{"compound": "monoclinic Co2GeSi", "space_group": "P21, No. 4", "method": "DFT (PBEsol)", "volume [Å³ per atom]": 11.2}
{"compound": "w-boron nitride", "space_group": "P63mc, No. 186", "method": "DFT (PBE)", "volume [Å³ per atom]": 6.0, "experiment": "BN (F-43m): volume = 5.91 Å³/atom (diffraction)"}
{"compound": "orthorhombic Sb2WO6", "space_group": "Aea2, No. 41", "method": "r2SCAN meta-GGA", "remark": "doubtful: it includes the strain energy of another functional's geometry", "energy of formation [eV per atom]": -1.82}
{"compound": "oldhamite (calcium sulphide)", "system": "+2% [001] uniaxial strain", "method": "PET-OMAD-S (machine-learned potential)", "energy relative to the unstrained cell [meV/atom]": 3.238, "uniaxial stress, positive in tension [GPa]": 2.240}
{"compound": "trigonal GaB5P3As3", "space_group": "P3m1, No. 156", "method": "rev-vdW-DF2", "volume [Å³ per atom]": 14.1}
{"compound": "MnNbS4", "space_group": "P-6m2", "method": "DFT-LDA", "remark": "not the ground state", "net moment [μB per atom]": 0.16}
{"compound": "orthorhombic titanium orthosilicate (TiSiO4)", "space_group": "Pmn21, No. 31", "method": "MACE-MPA-0 (machine-learned potential)", "energy of formation [eV per atom]": -2.93}
{"compound": "rutile-type zirconium oxide", "method": "GW (G₀W₀@PBE)", "computed band gap [eV]": 5.17, "experiment": "ZrO2 (phase not stated): band gap = 5.83 eV"}
{"compound": "orthorhombic ZrTiSiGe", "space_group": "Pmm2, No. 25", "method": "PET-OMat-S (machine-learned potential)", "energy of formation [eV per atom]": -0.54}
{"compound": "tetragonal ZrTiS4", "space_group": "P-4m2, No. 115", "method": "DFT (PBEsol)", "computed band gap [eV]": 0.18}
{"compound": "hexagonal Li2TaNbN2Cl2", "space_group": "P-6m2, No. 187", "method": "PBE+D3(BJ)", "lattice constant a [Å]": 3.051, "lattice constant c [Å]": 37.77, "density [g/cm³]": 6.326, "mean distance to the nearest neighbour [Å]": 2.238}
{"compound": "monoclinic Pb6S5Se", "space_group": "C2/m, No. 12", "system": "under biaxial strain of +3% in the (001) plane", "method": "DFT (PBEsol)", "energy relative to the unstrained cell [meV/atom]": 13.38, "mean in-plane stress, positive in tension [GPa]": 2.650}